DFT results

HfMo3O8 (#156) / r²SCAN / V/N: 11.5 Å³/atom
CaLaSn2SiP3S12 (#1) / SCAN / V/N: 23.1 Å³/atom
MgAl2GeAs4 (Pmn21) / r²SCAN / V/N: 23.8 Å³/atom
Ca3Ag4I10 (#12) / r²SCAN / V/N: 38.8 Å³/atom
Ni9O14 (#2) / r²SCAN+U / V/N: 10.2 Å³/atom
La2Ge (#139) / r²SCAN / V/N: 30.5 Å³/atom
Sn2AsTe (R-3m) / GGA-PBEsol / V/N: 26.8 Å³/atom
Li5Ni4GaTi2O12 (#5) / r²SCAN / V/N: 8.8 Å³/atom
YSe2S (#63) / r²SCAN+rVV10 / V/N: 21.9 Å³/atom
Mg2Ga4Al (I4/mmm) / r²SCAN / V/N: 18.7 Å³/atom
RuGaAl (Fdd2) / r²SCAN / V/N: 13.8 Å³/atom
BaSnIr2O6 (#176) / HSE / V/N: 15.8 Å³/atom
Ca4ZrN3 (#166) / r²SCAN / V/N: 19.5 Å³/atom
Co4InGe3 (#146) / r²SCAN / V/N: 13.2 Å³/atom
Zr2Si3 (#119) / r²SCAN / V/N: 17.1 Å³/atom
Ca2Y6SbSe7 (#225) / r²SCAN / V/N: 25.1 Å³/atom
Lu3YO6 (#206) / r²SCAN / V/N: 14.1 Å³/atom
AlTi2O4 (#227) / r²SCAN / V/N: 10.3 Å³/atom
ZrSn2O6 (Pca21) / r²SCAN / V/N: 12.1 Å³/atom
SbOCl (#14) / r²SCAN+rVV10 / V/N: 20.0 Å³/atom
Ag2BeTe2 (#43) / r²SCAN+rVV10 / V/N: 23.6 Å³/atom
MgAl2O4 (#74) / r²SCANh / V/N: 9.2 Å³/atom; vs lab value: MgAl2O4 (Fd-3m): volume = 9.87 Å³/atom (diffraction)
MgZnSe2 (#31) / r²SCAN+rVV10 / V/N: 24.2 Å³/atom
Hf3ZrB4 (#25) / r²SCAN / V/N: 13.1 Å³/atom
Hf6ON2 (#162) / r²SCAN / V/N: 15.3 Å³/atom
Cs2PbSi (#110) / r²SCAN / V/N: 43.7 Å³/atom
Zr3SeS5 (#31) / r²SCAN+rVV10 / V/N: 23.3 Å³/atom
NbSI3 (#5) / r²SCAN+D4 / V/N: 36.7 Å³/atom
Mg3Ga2P4 (#121) / r²SCAN / V/N: 21.2 Å³/atom
CaHfO3 (#148) / r²SCAN / V/N: 13.5 Å³/atom
β-GaSe (P63/mmc) / r²SCAN+D4 / V/N: 24.6 Å³/atom; vs lab value: volume = 24.13 Å³/atom (diffraction)
Se8S (#5) / r²SCAN+rVV10 / V/N: 26.6 Å³/atom